[DFT-PBEsol] Co5Cu3 (Fmm2, orthorhombic), -0.5% isotropic strain within the (010) plane: volume = 10.7 Å³/atom
[PET-MAD-S 1.6 (machine-learned potential)] AlGaIn2N4 (Pm, monoclinic): volume = 13.2 Å³/atom
[DFT-PBE] CGeSiSn (Cm, monoclinic), -0.75% isotropic strain within the (100) plane: volume = 19.1 Å³/atom
[LAK] GeS4Sb2 (I-4m2, tetragonal): volume = 24.3 Å³/atom
[DFT-PBEsol] Al5Cu (Pmmn, orthorhombic), under an applied pressure of 4.5 GPa: volume = 14.7 Å³/atom
[SevenNet-l3i5 (machine-learned potential)] SZr3 (P6_322, hexagonal) (remark: doubtful: it relaxed to a cell whose proportions differ from the given one's by over 8%): volume = 21.9 Å³/atom
[DFT-PBEsol] KLiMoO4 (Cm, monoclinic): volume = 16.8 Å³/atom
[DFT-PBE] AuAg9InSn (P4mm), -1% uniaxial strain along [001]: volume = 18.9 Å³/atom
[vdW-DF-cx] HfO6Zr2 (I4/mmm, tetragonal), under an applied pressure of 4.5 GPa: volume = 10.7 Å³/atom
[DFT-PBEsol] tetragonal CsI3Pb, -1.5% isotropic strain within the (001) plane: volume = 45.9 Å³/atom; vs observed: unstrained CsI3Pb (Pnma): volume 47.46 Å³/atom (295 K, diffraction)
[DFT (r2SCAN)] BaSnO2 (P4mm), -1.5% biaxial strain in the (001) plane: volume = 18.7 Å³/atom
[RPBE] AuLi2Mg3 (P-3m1, trigonal), -0.75% isotropic strain within the (10-10) plane: volume = 18.8 Å³/atom
[RPBE] GaMnPt2 (Fm-3m, cubic): volume = 15.4 Å³/atom
[DFT (r2SCAN)] C8Hf3Si5 (P-4, tetragonal): volume = 12.3 Å³/atom
[DFT-PBEsol] N2SiZn (P3m1, trigonal), uniaxially strained by +0.8% along [1-100]: volume = 10.5 Å³/atom
[DFT (LDA)] fcc Cu: volume = 10.9 Å³/atom; vs observed: volume 11.50 Å³/atom (diffraction)